DFT results

| Crystal | Space group | Method | Result | experimental value |
|---|---|---|---|---|
| LaCuOSe | P4/nmm | r²SCAN+rVV10 | unit-cell edge length a 4.043 Å; c-axis length 8.735 Å | a = 4.066, c = 8.812 Å |
| delafossite PdCrO2 | - | DFT-PBEsol | volume 11 Å³ per atom | - |